Calculated properties

When a sheet of ZrPI is calculated with DFT-PBEsol (remark: doubtful), the IP is 6.40 eV.
When the (110) facet of C (Fd-3m, no. 227) (H-terminated 20.1 Å slab) is calculated with revPBE+D3(BJ), the IP is 2.86 eV.
When the (110) facet of rock-salt AlN (8.6-Å-thick slab) is calculated with SCAN, the IP is 4.75 eV. Experimentally, AlN (P63mc) has an ionisation energy of 9.5 eV (air-exposed epitaxial film, unchanged after sputter and anneal, synchrotron ARUPS).
When the (11-20) facet of AgGaO2 (P3m1, no. 156) (9.4-Å-thick slab) is calculated with DFT-PBEsol, the IP is 5.95 eV.
We ran PBE+D3 on the (0001) facet of corundum-type In2O3 (R-3c, no. 167) (4.9-Å-thick slab) and found that its IP is 5.65 eV. When In2O3 (Ia-3) is measured, the ionisation energy is 8.15 eV.
We ran PW91 on the (10-10) surface of wurtzite ZnO (P63mc) (8.4 Å film) and found that its IP is 5.96 eV. Experimentally, it has an ionisation energy of 8 eV ((10-10) face).
We ran DFT-r2SCAN on the (110) facet of SiO2 (C2221, no. 20) (13.0-Å-thick slab) and found that its IP is 6.60 eV. In experiments on SiO2 (amorphous), the ionisation energy is 9.4 eV.
When a (11-20) film of LaLuO3 (about 8 Å thick (on the ordered crystal's own axes)) is calculated with RPBE, the IP is 3.94 eV.
When the (11-20) facet of Mg3ZnO4 (R-3m, no. 166) (6.0-Å-thick slab) is calculated with r2SCAN+D4, the IP is 5.02 eV.
When the (11-20) facet of Al2CS (R3m, no. 160) (8.7-Å-thick slab) is calculated with PBEsol+D3(BJ), the IP is 4.64 eV.
We ran DFT-PBE on the (0001) facet of alpha-Ga2O3 (R-3c, no. 167) (9.1-Å-thick slab) and found that its IP is 6.85 eV.
We ran HSE06@PBE on a (001) film of CsI (about 12 Å thick, with K for the outermost Cs) and found that its IP is 6.35 eV.
We ran DFT (LDA) on a two-dimensional crystal of PbBr2 (Cmce, no. 64) (4-layer) and found that its IP is 6.87 eV.
When the (11-20) facet of TlAlSSe (R3m, no. 160) (7.3-Å-thick slab) is calculated with DFT-r2SCAN, the IP is 5.73 eV.
When a two-dimensional crystal of InGaS2 (P-3m1, no. 164) (2-layer) is calculated with r2SCAN+D3(BJ), the IP is 6.50 eV.
When a two-dimensional crystal of Bi4Sb2Te9 (C2/m, no. 12) (thickness 1 layer) is calculated with r2SCAN+rVV10, the IP is 5.34 eV.
We ran DFT-PBE on a two-dimensional crystal of Hf2TiSe6 (R-3, no. 148) (thickness 1 layer) and found that its IP is 5.28 eV.
We ran r2SCAN+D4 on a two-dimensional crystal of Sb2Te3 (Pnma, no. 62) (2-layer) and found that its IP is 4.69 eV.
When the (100) facet of B3As2Sb (Imm2, no. 44) (6.9-Å-thick slab) is calculated with revPBE, the IP is 5.01 eV.
When the (11-20) surface of RbLiO (P63/mmc) (6.8 Å film) is calculated with r2SCAN+rVV10, the IP is 2.00 eV.
When the (11-20) facet of ScGaAlN3 (P3m1, no. 156) (6.4-Å-thick slab) is calculated with DFT-PBE, the IP is 4.63 eV.
When the (010) surface of Ge2N2O (Cmc21) (8.8 Å film) is calculated with HSE06@PBE, the IP is 7.46 eV.
When a two-dimensional crystal of rhombohedral MoS2 (2-layer) is calculated with HSE06@PBE (remark: doubtful), the IP is 5.61 eV. Measurements on MoS2 (2H monolayer, P63/mmc) find an ionisation energy of 6.02 eV (monolayer, UPS).
When the (10-10) facet of Cu2InGaO4 (P-3m1, no. 164) (10.9-Å-thick slab) is calculated with DFT-PBEsol, the IP is 5.08 eV.